First-principles data

According to PBEsol, harmonic, on the crystal relaxed again in that, scheelite SrWO4 [No. 88] has a highest Γ phonon frequency (with NAC) of 915 cm⁻¹.
At the vdW-DF-cx level, thallium chromium selenide (TlCr5Se8) [No. 12] shows a magnetic moment per atom of 0.21 μ_B/atom.
At the revTPSS level, rubidium calcium fluoride (RbCaF3) [No. 221] shows an elastic stiffness coefficient c33 of 106 GPa, an elastic stiffness coefficient c44 of 19.8 GPa and an elastic stiffness coefficient c66 of 19.8 GPa.
At the r²SCAN+D3 level, intermetallic Fe3Al [No. 225] shows a magnetic moment per atom of 1.83 μ_B/atom. Experimentally, it has a saturation moment per atom of 1.3 μB.
According to r2SCAN meta-GGA, B20 CoSi [No. 198] has a ΔH_f of -0.47 eV atom⁻¹. Experimentally, CoSi (P213) has a formation enthalpy of -100.5 kJ/mol, or -0.5208 eV/atom (cubic).
At the rev-vdW-DF2 level, potassium iron oxide (KFeO2) [No. 61] shows a cell parameter a of 5.535 Å, a b-axis lattice constant of 11.127 Å and a c lattice constant of 15.896 Å. Experimentally, KFeO2 (Pbca) has a = 5.6, b = 11.26, c = 15.941 Å (320 K, neutron powder diffraction, on the paper's own axes).
According to LAK, GdAlO3 perovskite [No. 62] has a computed energy gap of 5.34 eV. When it is measured, the optical gap is 7.08 eV (host exciton energy).
At the PBE+U level, orthoferrite TmFeO3 (remark: in its own antiferromagnetic order; 4f moments left out) shows a magnetic moment per atom of 0.00 μ_B/atom.